Simulation summary

monoclinic Ba2BiTaO6 | PBEsol (remark: doubtful) | mh* (harmonic average over directions): 0.418 m_0
hexagonal Laves phase Mn2Co3Ge, ε_biax = -1.5% in the (11-20) plane, all other strains zero | r2SCAN+rVV10 | magnetic moment: 2.11 μ_B/atom
tetragonal Zr4NbN4 in #87 | r2SCAN+SOC | near-Fermi-level density of states (DOS, window half-width ≈ 0.2 eV): 0.319 states/eV per atom
alpha′-Ag3In, under uniaxial strain of +1.2% in the [111] direction | LDA | cell volume per atom: 17.3 Å³ per atom; vs experiment: unstrained Ag3In (Pm-3m): volume 17.79 Å³/atom (diffraction)
hexagonal ordered Mo0.5W0.5N2 in #187, (11-20) plane strained biaxially by +2% | HSE06 | cell volume per atom: 9.6 Å³ per atom
trigonal PbGeSi in #164, (0001) plane strained biaxially by -1.2% | PBEsol (remark: doubtful) | E_strain: 2.583 meV per atom
Ti2CoAl4 in Cm | HSE12s | near-Fermi-level density of states (DOS, window half-width ≈ 0.2 eV): 0.374 states/eV per atom
orthorhombic ZrNbMo2Si2 in #31 | PBEsol | cell volume per atom: 15.8 Å³ per atom
orthorhombic LaYAl2O6 in #44, pressure: 6 GPa | r²SCAN (remark: doubtful) | mh* (harmonic average over directions): 1.057 m_0
monoclinic MnPS3 in #12 | HSE06 | magnetic moment: 0.00 μ_B/atom
Sn3PbTe4 in Pm-3m | r²SCAN | cell length a: 6.414 angstrom | crystallographic density Dx: 6.756 g/cc | average nearest-neighbor distance: 3.207 angstrom | smallest first-neighbour distance of tin: 3.207 angstrom | longest center-to-vertex distance in the Sn coordination polyhedron: 3.207 angstrom
PdAu2 in C2/m, -3.6% uniaxial strain along [010], other dimensions held | r²SCAN (remark: doubtful) | E_strain: 14.12 meV per atom
monoclinic FePd8Cu2 in #12, (001) plane strained biaxially by -2% | r²SCAN | magnetic moment: 0.48 μ_B/atom
tetragonal Pd5CdSb in #123 | BEEF-vdW | cell volume per atom: 18.2 Å³ per atom
hexagonal La2AuCdSi2 in #187, fixed La2AuZnSi2 cell | r²SCAN | near-Fermi-level density of states (DOS, window half-width ≈ 0.2 eV): 0.700 states/eV per atom
rhombohedral Cr3Te4 in #148 | SevenNet-0 (machine-learned potential) | shear modulus (VRH average): 12.54 GPa | polycrystalline Young's modulus (Hill): 31.06 GPa | C11: 36.92 GPa | C12: 6.61 GPa | C13: 15.10 GPa | C33: 31.17 GPa